DFT results

Formula  Space group  System  Functional  Remark  Result  observed
NZnZr2  C2/m  -  r2SCAN  -  volume per atom 16.1 Å³ per atom  -
Cd2Hg2SSe3  P3m1  -  PBEsol  -  volume per atom 27.6 Å³ per atom  -
zinc-blende BeS  -  ε_biax = -2% in the (110) plane  HSE06  -  theoretical smallest direct gap 6.663 eV  -
Cs3TeO3F3  R3  -  SevenNet-l3i5 (machine-learned potential)  -  incompressibility 28 GPa  -
Zn6HfO8  Fm-3m  -  r2SCAN  -  theoretical bandgap 1.85 eV  -
NbSb  P213  -  HISS  -  volume per atom 19.5 Å³ per atom  -
ordered BaSe0.5Te0.5  R-3m  -  PBEsol  -  static dielectric constant 13.4  -
FrFeF6  R-3m  -  PBEsol  -  ΔH_f -2.18 eV/atom  -
HgSSn  P3m1  -  rev-vdW-DF2  -  theoretical bandgap 0.21 eV  -
MgMoN2  P63/mmc  -  HSE06  -  theoretical bandgap 1.27 eV  -
BaSrPdGa  R3m  at 6 GPa  PBEsol  -  volume per atom 23.6 Å³ per atom  -
MoNbS2Se2  P-6m2  on the lattice of MoVS2Se2  r2SCAN+D3(BJ)  -  theoretical bandgap 0.00 eV  -
BeCl6GeK2  R3  -  r2SCAN  -  ΔH_f -1.67 eV/atom  -
FeHgNNi2  P4/mmm  -  PBEsol  -  net magnetization 0.42 μB per atom  -
Ta2WMo2  I4mm  -  PBEsol  -  volume per atom 16.2 Å³ per atom  -
Mg2Ru3In  Cmmm  -  HSE06  -  theoretical bandgap 0.00 eV  -
CsK2O8P2Sc  P-3m1  uniaxial [11-20] strain of -1.2%  r2SCAN  -  theoretical bandgap 4.85 eV  -
Pb3Sn2SeTe4  I4mm  +2.4% uniaxial strain along [100], other dimensions held  r2SCAN  -  average nearest-neighbor distance 3.040 Å; d_min(Sn–first shell) 2.821 Å; largest Sn–ligand distance in the first coordination shell 3.438 Å  -
cubic perovskite BaMoO3  Pm-3m  +2.4% biaxial strain in the (001) plane  HSE06  -  electronic density of states near the Fermi level (within about 0.2 eV) 0.334 states/eV per atom; average of the two in-plane principal stresses (tension taken as positive) 5.564 GPa  -
Sr3Sn2O7  Cmmm  -  r2SCAN  -  volume per atom 14.5 Å³ per atom  Sr3Sn2O7 (Cmcm): volume 14.12 Å³/atom (diffraction)
FeInLa3  P4mm  -  PET-OMat-S (machine-learned potential)  without LO-TO splitting  highest optical phonon frequency at Γ 173 1/cm  -
Ag2Al2SSe3  C2  -  HSE06  -  theoretical bandgap 2.51 eV  -
HfZr4TiSn2  C2/m  -  r2SCAN  -  mean bond length at the Zr site for 12-fold coordination 3.120 Å; mean bond length at the Hf site for 12-fold coordination 3.120 Å  -
AuCd2GaO4  I-42m  -  HSE06  -  ΔH_f -0.97 eV/atom  -
AsGa4In2NP4  P1  ε_biax = +0.5% in the (100) plane  r2SCAN  -  theoretical smallest direct gap 0.576 eV  -
PtV5  Cmmm  with the lattice vectors of Ta5Pt  MACE-MPA-0 (machine-learned potential)  without LO-TO splitting  highest optical phonon frequency at Γ 125 1/cm  -
ReB2-type B2Ru  -  uniaxial [0001] strain of -1%  PBEsol  -  electronic density of states near the Fermi level (within about 0.2 eV) 0.343 states/eV per atom; energy relative to the unstrained structure 2.172 meV/atom; σ (uniaxial, tension positive) -7.853 GPa  -
C2GeSi2Sn  I-4m2  -  PET-OMat-S (machine-learned potential)  -  modulus of rigidity (Hill average) 71.79 GPa; Young's modulus (Voigt–Reuss–Hill average) 177.6 GPa; elastic constant C11 193.5 GPa; elastic constant C12 54.75 GPa; elastic constant C13 80.65 GPa; elastic constant C33 197.2 GPa  -
AgMo2Pt  Pmm2  -  SevenNet-0 (machine-learned potential)  -  modulus of rigidity (Hill average) 36.93 GPa; Young's modulus (Voigt–Reuss–Hill average) 105.2 GPa; VRH Poisson's ratio 0.424; polycrystalline longitudinal sound velocity 4.634 km/s; v_t (polycrystal) 1.687 km/s; Debye temperature from elastic constants 227.2 K  -
AsO6PbPt  P312  -  BLYP  -  lowest zone-center optical phonon frequency (negative if imaginary) 79.12 1/cm  -
C2Ta2V  R-3m  -  PBEsol+DMFT  -  largest persistent d-electron local moment in the paramagnet 0.107 μ_B; maximum equal-time d-shell moment 1.750 μ_B; quasiparticle mass enhancement 1/Z 1.096  -
LiFeHf2O6  R3  on the lattice of LiFeTi2O6  HSE06  -  average nearest-neighbor distance 1.939 Å  -